Computed values

Cs2Se3 (Cmc2_1) by PBEsol => density 4.639 g/cm3, mean nearest-neighbour (NN) spacing 2.851 Å, lattice parameter along the a axis 7.741 Å, cell length b 11.57 Å, c 8.039 Å, average distance from the Cs site to its first coordination shell 3.709 Å [measured: a = 8.015, b = 11.406, c = 8.282 Å (diffraction, on the paper's own axes)]
AgCuMnO3 (Pnna) by PBE+U => average volume per atom 12.1 Å³ per atom
Zn3S2Se (P3m1), at 6 GPa by PBE => electron effective mass m* 0.17 mₑ
HgS4Se4Zn7 (Pm), +1% isotropic strain within the (001) plane by PBE => average volume per atom 23.0 Å³ per atom
CdO2Zn (Cm), [010]–[100] shear strain: +3.38% by r2SCAN => theoretical lowest direct bandgap 0.432 eV
O6Sr2TiZr (Pmm2) by PBE => density 4.998 g/cm3, mean nearest-neighbour (NN) spacing 2.094 Å, lattice parameter along the a axis 4.060 Å, cell length b 8.034 Å, c 4.180 Å, average distance from the Sr site to its 12 nearest neighbors 2.900 Å
MoSe2Te2W (Cm), -1.2% uniaxial strain parallel to [010] by rev-vdW-DF2 => lattice parameter along the a axis 28.14 Å, cell length b 3.376 Å, c 5.914 Å, density 8.377 g/cm3, mean nearest-neighbour (NN) spacing 2.604 Å, shortest Mo–neighbor distance in the first coordination shell 2.543 Å
Ba3O9Ti2Zr (P4mm) by r2SCAN => theoretical lowest direct bandgap 2.412 eV
AlGa6InP8 (Pm) by GLLB-SC => theoretical lowest direct bandgap 2.254 eV
Ge6Pb2Si3Sn (P31m), (0001) plane strained biaxially by -2.4%, remaining dimensions unchanged by PBEsol => lowest q = 0 optical phonon frequency ν_opt (minus sign if imaginary) 31.44 cm^-1
Br3Cl3Cs3KRb2 (Cmm2) by r2SCAN (remark: doubtful) => orientationally averaged effective hole mass (harmonic average) 1.704 mₑ
rock-salt HfN (Fm-3m), +1.5% biaxial strain in the (001) plane by SCAN => density of states within about 0.2 eV of the Fermi energy 0.295 states/eV per atom, average Fermi velocity 11.06 10⁵ m/s, E_strained − E_unstrained 11.66 meV per atom, half-trace of the in-plane stress tensor (compression negative) 9.984 GPa
orthorhombic molybdenum digermanide by PBEsol => density of states within about 0.4 eV of the Fermi energy 0.149 states/eV per atom
6H-SiC (P63mc), +2.4% biaxial strain in the (11-20) plane, other dimensions held by Tersoff (force field) => E_strained − E_unstrained 20.40 meV per atom, half-trace of the in-plane stress tensor (compression negative) 12.51 GPa
stishovite (silicon(IV) oxide) by r2SCAN => compression modulus 310 GPa [measured: bulk modulus = 308 GPa (Brillouin scattering)]
PtSiZr (F-43m) by PBE (remark: without LO-TO splitting) => highest-frequency Γ mode without LO–TO splitting 254 cm^-1
Ge3N4 (trigermanium tetranitride) (P31c), -1% isotropic strain within the (0001) plane by r2SCAN => average volume per atom 12.3 Å³ per atom
AlRu3 (Immm) by PET-OMat-S (machine-learned potential) => formation enthalpy -0.14 eV per atom
NiCu (C2/m) by PBE => average volume per atom 11.4 Å³ per atom
monoclinic caustic soda (P2_1/m), (010) plane strained biaxially by +2.25%, remaining dimensions unchanged by PBE => electron effective mass m* 0.48 mₑ
As2Ba2O5 (P2_1/c) by PBE => formation enthalpy -2.08 eV per atom
Fe5NiO8 (R-3m), -1.5% isotropic strain within the (10-10) plane by PBE (remark: not the ground state; doubtful) => density of states within about 0.4 eV of the Fermi energy 0.692 states/eV per atom, degree of spin polarisation around EF -92.59 %, maximum atom-resolved spin moment 3.480 μ_B, E_strained − E_unstrained 3.282 meV per atom, half-trace of the in-plane stress tensor (compression negative) -3.391 GPa
Cu2SnS3 (dicopper tin trisulfide) (Cm), +1% uniaxial strain parallel to [100] by r2SCAN => lattice parameter along the a axis 6.730 Å, cell length b 11.48 Å, c 6.644 Å, density 4.703 g/cm3, mean nearest-neighbour (NN) spacing 2.307 Å, shortest S–neighbor distance in the first coordination shell 2.247 Å [measured: unstrained Cu2SnS3 (cubic, F-43m): density = 4.68 g/cm³ (directly measured)]
HfN4TiZr2 (Pmm2), +2% isotropic strain within the (001) plane by LDA (VWN) => density of states within about 0.2 eV of the Fermi energy 0.318 states/eV per atom